First-principles data

At the DFT-r2SCAN level, a 2D sheet of SnBiSbTe$_{4}$ (remark: doubtful) shows an ionization energy of 5.18 eV.

According to DFT-r2SCAN, a sheet of ScAgP2S6 (space group P-31c) (1 layer) has an ionization energy of 6.33 eV.

According to PBE+D3, the (100) face of K$_{2}$Na$_{3}$Cl$_{5}$ (space group I4/mmm, no. 139) (6.3 Å slab) has an ionization energy of 5.84 eV.

At the PBE0@PBE level, a 2D sheet of HfSSe (space group P3m1, no. 156) (4 layers thick) shows an ionization energy of 6.49 eV.

At the DFT-r2SCAN level, the (001) surface of rock-salt ScN (space group Fm-3m) (9.0 Å film) shows an ionization energy of 3.63 eV.

According to DFT-PBE, the (11-20) face of SnGe$_{3}$ (space group P3m1, no. 156) (6.3 Å layer with hydrogen surface passivation) has an ionization energy of 5.00 eV.

At the DFT-PBEsol level, a sheet of PbSiCTe (remark: doubtful) shows an ionization energy of 4.32 eV.

At the DFT (LDA) level, the (11-20) face of GaAlPSb (space group R3m, no. 160) (6.2 Å slab) shows an ionization energy of 5.17 eV.

According to DFT-PBE, the (001) face of rock salt caesium chloride (space group Fm-3m, no. 225) (10.3 Å slab) has an ionization energy of 5.77 eV. In experiments on CsCl (Pm-3m), the ionisation energy is 7.71 eV (photoelectric threshold).

According to DFT-r2SCAN, the (11-20) face of PbCdSSe (space group R3m, no. 160) (6.1 Å slab) has an ionization energy of 5.19 eV.

According to DFT-PBEsol, the (010) face of zinc tungsten oxide (ZnWO$_{4}$) (space group P2/c, no. 13) (11.4 Å slab) has an ionization energy of 7.16 eV.

According to DFT-PBE, the (11-20) face of PbSnSTe (space group R3m, no. 160) (8.8 Å slab) has an ionization energy of 4.56 eV.

At the DFT-HSE06 level, the (11-20) face of SnGe$_{2}$S$_{3}$ (space group P3m1, no. 156) (7.7 Å slab) shows an ionization energy of 5.07 eV.

At the rev-vdW-DF2 level, the (11-20) face of PbCdSeTe (space group R3m, no. 160) (8.5 Å slab) shows an ionization energy of 4.96 eV.

According to HSE06+D4, a 2D sheet of gamma-gallium monoselenide (space group R3m, no. 160) (3 layers thick) has an ionization energy of 5.78 eV. As measured, GaSe (phase not stated) has an ionisation energy of 5.4 eV.

At the DFT-HSE06 level, the (110) face of YSc$_{2}$N$_{3}$ (space group I4/mmm, no. 139) (4.6 Å slab) shows an ionization energy of 3.42 eV.

At the DFT-PBEsol level, a 2D sheet of arsenious sulfide (As$_{2}$S$_{3}$) shows an ionization energy of 5.75 eV.

According to HSE06@PBE, the (010) face of aluminum trihydride (AlH$_{3}$) (space group Pnnm, no. 58) (7.4 Å slab) has an ionization energy of 7.69 eV.

At the DFT-PBEsol level, As incorporated on the S sublattice (As$_\text{S}$) in a sheet of InGaSSe (site fraction 1/9) shows an ionization energy of 5.79 eV.

At the DFT (LDA) level, a 2D sheet of Ga$_{2}$SeS (remark: doubtful) shows an ionization energy of 6.26 eV.

At the DFT (LDA) level, a 2D sheet of paraguanajuatite (dibismuth triselenide) (2 layers thick) shows an ionization energy of 5.91 eV.

According to DFT-PBE, the (11-20) face of CuPt-type InAlP$_{2}$ (8.1 Å slab) has an ionization energy of 5.54 eV.

At the revPBE level, the (110) surface of zinc-blende CdTe (space group F-43m) (9.3 Å film) shows an ionization energy of 5.24 eV. In the lab, it shows an ionisation energy of 5.78 eV ((110) face).

At the MS2 level, a 2D sheet of Ge$_{3}$H (Br-terminated in place of the outermost H) shows an ionization energy of 5.67 eV.